First-principles data

At the RS-DDH level, ZnSe (P3m1) shows a calculated VBM–CBM gap of 2.4 eV. When ZnSe (phase not stated) is measured, the band gap is 2.8 eV (77 K).

According to GAM, BC8 elemental silicon (-3% biaxial strain in the (001) plane, other dimensions held) has a calculated VBM–CBM gap of 0.0 eV. Measurements on unstrained Si (BC8, Ia-3) find a band gap of 0.03 eV (direct).

At the HSE06 hybrid DFT level, Al5Sn (Cmmm) (on the lattice of Al5Ge) shows a calculated VBM–CBM gap of 0.0 eV.

According to vdW-DF-cx, AlK3P2 (Ibam) (+1.6% biaxial strain in the (001) plane) has a calculated VBM–CBM gap of 0.9 eV.

At the HSE06 hybrid DFT level, Ni2AuSn (I4/mmm) shows a calculated VBM–CBM gap of 0.0 eV.

At the GW (G0W0 from r²SCAN) level, O2S3Sb2Sr2 (C2/m) (+1.2% biaxial strain in the (001) plane) shows a calculated VBM–CBM gap of 1.9 eV. Measurements on unstrained O2S3Sb2Sr2 (P21/c) find a band gap of 2.44 eV (powder, diffuse reflectance).

According to HISS, Ni5PTe2 (I4/mmm) (on the lattice of Ni5AsTe2) has a calculated VBM–CBM gap of 0.0 eV.

At the DFT (PBEsol) level, BrHINa (Pm) shows a calculated VBM–CBM gap of 3.4 eV.

At the BLYP level, OSb2Sr4 (I4mm) (+1.2% biaxial strain in the (001) plane) shows a calculated VBM–CBM gap of 1.1 eV.

According to HSE06 hybrid DFT, Hg2Li2PSb (R3m) (-1% uniaxial strain along [1-100]) has a calculated VBM–CBM gap of 0.0 eV.

According to HISS, Y2ScPt6Pd3 (C2/m) (+1.5% biaxial strain in the (010) plane) has a calculated VBM–CBM gap of 0.0 eV.

At the r2SCAN meta-GGA level, Be2HgS4Zn (P3m1) shows a calculated VBM–CBM gap of 1.4 eV.

According to HSE06 hybrid DFT, GeSi2 (I-4m2) (-3% biaxial strain in the (001) plane, other dimensions held) has a calculated VBM–CBM gap of 0.8 eV.

According to HSE06 hybrid DFT, LiMg (P-6m2) has a calculated VBM–CBM gap of 0.0 eV.

At the DD-r²SCANH level, BeS2Zn (I-42d) shows a calculated VBM–CBM gap of 4.6 eV.

According to DD-RSH-CAM, AsPRh2Ti2 (P-4m2) has a calculated VBM–CBM gap of 1.5 eV.